Computed values

| Crystal | Symmetry | System | Method | Remark | Result | measured |
|---|---|---|---|---|---|---|
| ordered W0.5Mo0.5O3 | P4/mmm | at 7.5 GPa | optB88-vdW | doubtful | near-Fermi-level density of states (DOS, window half-width ≈ 0.2 eV) 0.090 states/eV per atom | - |
| Zr6NiTe2 | P-62m | - | DFT (LDA) | - | near-Fermi-level density of states (DOS, window half-width ≈ 0.2 eV) 0.610 states/eV per atom | - |
| Ag | - | - | GFN1-xTB (tight binding) | - | volume 18.9 Å³ per atom | volume = 17.06 Å³/atom (diffraction) |
| ordered Ga0.75Al0.25Sb | Cm | -1.2% biaxial strain in the (001) plane | MACE-MPA-0 (machine-learned potential) | - | volume 29.4 Å³ per atom | - |
| GaAl3Sb2As2 | Fmm2 | - | GW (G0W0@PBEsol) | - | calculated smallest direct gap 0.998 eV | - |
| YAlO3 | R-3 | at 4 GPa | revPBE | - | calculated band-gap energy 4.91 eV | - |
| CuNa2LiSe2 | P-6m2 | -1% biaxial strain in the (0001) plane | DFT-PBEsol | - | strain energy 1.625 meV atom⁻¹; average in-plane stress (tensile positive) -1.302 GPa | - |
| MnTe | R-3m | - | PBEsol+U | - | volume 24.7 Å³ per atom | MnTe (P63/mmc): volume = 26.62 Å³/atom (diffraction) |
| Cd3Se2Te | P3m1 | - | DFT-r2SCAN | without LO-TO splitting | highest-frequency Γ mode without LO–TO splitting 189 cm-1 | - |
| ordered NbAs0.5P0.5 | Pc | +0.5% uniaxial strain along [010] | DFT-PBE | - | lattice constant a 4.822 Å; b-axis lattice constant 4.844 Å; c-axis lattice parameter 6.258 Å; density 7.181 g/cc; average nearest-neighbor distance ⟨d_NN⟩ 2.567 Å; minimum first-shell distance around P 2.558 Å | - |
| GePbCSn | P3m1 | +1.5% biaxial strain in the (0001) plane | DFT-PBE | doubtful | near-Fermi-level density of states (DOS, window half-width ≈ 0.2 eV) 0.236 states/eV per atom; Fermi-surface average of v_F 3.565 10⁵ m/s | - |
| antiperovskite SnCa3O | Pm-3m | - | DFT-PBE | - | heat of formation -1.62 eV per atom | - |
| PtNi4Si3 | R3 | - | DFT-PBE | - | density 8.785 g/cc; average nearest-neighbor distance ⟨d_NN⟩ 2.312 Å; lattice constant a 6.411 Å; c-axis lattice parameter 8.190 Å; average nearest-neighbor distance at the 7-coordinate Pt site 2.579 Å | - |
| BaCaZr2O6 | Amm2 | - | DFT-PBE | - | calculated smallest direct gap 3.717 eV | - |
| NiCo3Fe4 | Cmmm | -1% biaxial strain in the (001) plane | WC | - | total magnetic moment per atom 2.06 μB/atom | - |
| ordered In0.25Ga0.75Te | P3m1 | - | PET-MAD-S 1.6+D3(BJ) (machine-learned potential) | - | polycrystalline shear modulus in the Voigt-Reuss-Hill approximation 17.32 GPa; Hill-averaged Young's modulus 43.14 GPa; elastic constant C11 69.73 GPa; elastic constant C12 19.84 GPa; elastic constant C13 9.61 GPa; elastic constant C33 45.35 GPa | - |
| W2ZnMgO8 | P2 | - | MACE-MPA-0 (machine-learned potential) | - | polycrystalline shear modulus in the Voigt-Reuss-Hill approximation 60.25 GPa; Hill-averaged Young's modulus 156.7 GPa | - |
| V3S4 | P63/m | - | DFT-r2SCAN | - | near-Fermi-level density of states (DOS, window half-width ≈ 0.4 eV) 0.501 states/eV per atom | - |
| Ti2ZrNbSi8 | Amm2 | - | MACE-MPA-0 (machine-learned potential) | - | heat of formation -0.56 eV per atom | - |
| ZrNi | P-6m2 | at 7.5 GPa | MS2 | doubtful: it includes the strain energy of another functional's geometry | enthalpy difference with respect to the P4/nmm structure 192.9 meV atom⁻¹ | - |
| MoTiN2 | P-6m2 | - | WC | - | elastic constant C13 144.2 GPa; elastic constant C33 570.3 GPa; elastic constant C44 86.17 GPa; ν (Hill average) 0.391 | - |
| beta-TaNO | - | - | SevenNet-0 (machine-learned potential) | - | volume 10.9 Å³ per atom | volume = 10.76 Å³/atom (diffraction) |
| rock-salt ZrC | Fm-3m | - | DFT-PBE | - | density 6.552 g/cc; average nearest-neighbor distance ⟨d_NN⟩ 2.356 Å; lattice constant a 4.713 Å; average nearest-neighbor distance at the 6-coordinate Zr site 2.356 Å | density = 6.73 g/cm³ (cubic, 293 K), a = 4.692 Å |
| Sn3TiO8 | I-42m | - | PW91 | - | average electron effective mass 0.34 m0 | - |